DFT results

triclinic BiInSb6Te12 (space group P1), point defect Sn_Sb (site 4 of 6), 1 in 12
functional: r²SCAN+D3(BJ)
lattice constant a: 4.283 Å
lattice constant b: 7.413 Å
lattice constant c: 20.62 Å
mean distance from the doped site to its 6 nearest neighbours: 3.091 Å
change in volume per atom: -0.651 %

monoclinic Cs2F12Ge2LiNa (space group C2)
functional: DFT-r2SCAN
median energy of the optical transitions: 15.09 eV
energy of mixing from CsLiGeF6 and CsNaGeF6 in the P312 structure: 2.689 meV/atom

La6Ag2Zn (space group P-3m1)
functional: DFT-HSE06
calculated band gap: 0.00 eV

orthorhombic tantalum niobium manganese boride (TaNbMnB4) (space group Imm2)
functional: DFT-r2SCAN
volume: 9.7 Å³/atom

tetragonal barium calcium antimonide (BaCaSb) (space group P4/nmm), (100) slab, 4.9 Å film
functional: DFT (LDA)
work function: 2.45 eV

tetragonal intermetallic WPd12Sn3 (space group P4/mmm)
functional: r²SCAN+SOC
density of states within about 0.4 eV of the Fermi level: 0.480 states/eV per atom

rhombohedral intermetallic Hf2V3Pt (space group R-3m), point defect Pd_Pt, 1 in 4
functional: TM
density of states within about 0.4 eV of the Fermi level: 0.891 states/eV per atom

orthorhombic titanium niobium boride (Ti2NbB4) (space group Immm), (100) slab, 7.6 Å film
functional: v2-sregTM
calculated band gap: 0.00 eV

orthorhombic intermetallic RuPtNi3Al3 (space group Amm2)
functional: vdW-DF2
density of states within about 0.4 eV of the Fermi level: 0.592 states/eV per atom

trigonal Hf2Se2Te4Zr (space group P3m1), point defect Sb_Se (next to 3 Zr), 1 in 8
functional: rVV10
density of states within about 0.4 eV of the Fermi level: 0.265 states/eV per atom

D019 Ti3In (space group P63/mmc), Nb substituting for In, 1 in 6
functional: r²SCAN+SOC
density of states within about 0.4 eV of the Fermi level: 1.119 states/eV per atom

Pd9GaSn2 (space group I4mm), neutral Pd vacancy (site 4 of 6), 24-atom cell
functional: r²SCAN+SOC
density of states within about 0.4 eV of the Fermi level: 0.377 states/eV per atom

tetragonal gadolinium platinum germanide (GdPt2Ge2) (space group P4/nmm), (100) slab, 6.4 Å film
functional: DFT-HSE06
magnetic moment: 1.47 μB/atom

Sr2Pd4As3Sb (space group P-4m2), neutral Sb-on-Pd antisite (site 1 of 3), 30-atom cell
functional: mBEEF
density of states within about 0.4 eV of the Fermi level: 0.420 states/eV per atom

tetragonal niobium telluride (Nb2Te) (space group P4/nmm)
functional: LDA (VWN)
density of states within about 0.2 eV of the Fermi level: 0.766 states/eV per atom

orthorhombic Al4C8SbTi11 (space group Aem2), far pair
functional: DFT-r2SCAN
shortest distance between the two Sb atoms: 5.297 Å

tetragonal intermetallic SrZn2InGa(100) surface (space group I4mm), 4.4 Å film
functional: DFT-PBEsol
work function: 3.51 eV

tetragonal intermetallic HfMnAu4(110) surface (space group P4/mmm), 9.8 Å film
functional: DFT-r2SCAN
density of states within about 0.2 eV of the Fermi level: 0.471 states/eV per atom
spin polarisation near the Fermi level: -11.17 %
largest spin moment on one atom: 4.225 μB

monoclinic ScVO4 (scandium vanadate) (space group C2/c), point defect Ag_V, 1 in 4
functional: DFT-HSE06
calculated widest gap near the Fermi level: 2.170 eV
calculated gap between filled and empty levels: 2.170 eV
experiment: undoped ScVO4 (I41/amd): optical gap = 3.49 eV (77 K, lowest band of the luminescence excitation spectrum)

AgCuAl2 (space group P3m1)
functional: DFT-r2SCAN
density of states within about 0.4 eV of the Fermi level: 0.277 states/eV per atom

Ru2Co3, (001) film, about 13 Å thick ({110} on the underlying cubic axes)
functional: v2-sregTM
remark: doubtful
work function: 4.58 eV

trigonal barium iron lead oxide (Ba3Fe2PbO9) (space group P-3m1), neutral point defect Pb_Fe, 30-atom cell
functional: r²SCAN+rVV10
density of states within about 0.4 eV of the Fermi level: 0.070 states/eV per atom
spin polarisation near the Fermi level: 89.26 %
net spin moment of the cell: 12 μB
largest spin moment on one atom: 3.427 μB

orthorhombic intermetallic PtPd2Cu(110) surface (space group Cmcm), 10.8 Å film
functional: DFT-HSE06
calculated band gap: 0.00 eV

tetragonal BCuS2 (space group I-42d), point defect Li_B, 1 in 10
functional: DFT-r2SCAN
lattice constant a: 4.999 Å
lattice constant c: 9.249 Å
mean distance from the doped site to its 4 nearest neighbours: 2.230 Å
change in volume per atom: 2.765 %

KRbZrCl4Br2 (space group I-4)
functional: MACE-MPA-0 (machine-learned potential)
formation energy: -1.98 eV/atom

PbFCl-type FNdS(001) surface, 6.8 Å film
functional: HISS
ionization potential: 7.53 eV

Zr2RuGa8 (space group P4/mmm), In substituting for Ga (site 2 of 3), 1 in 32
functional: PET-OMAD-S (machine-learned potential)
substitution energy: 0.40 eV

AuCu3-type Tl3Y (space group Pm-3m), neutral point defect Y_Tl, 32-atom cell
functional: WC
density of states within about 0.4 eV of the Fermi level: 0.527 states/eV per atom

orthorhombic potassium platinum antimonide (K2PtSb2) (space group Cmcm)
functional: r²SCAN+rVV10
volume: 32.0 Å³/atom

orthorhombic intermetallic SrMg5In6(010) surface (space group Cmmm), 7.1 Å film
functional: DFT-PBEsol
work function: 3.86 eV

InGa3PAs3 (space group R3m), (11-20) surface, 10.1 Å film
functional: DFT-PBEsol
ionization potential: 4.98 eV

ScCoTiSi2 (space group C2/m), neutral Si vacancy (3-fold site), 30-atom cell
functional: vdW-DF3-opt2
density of states within about 0.4 eV of the Fermi level: 0.741 states/eV per atom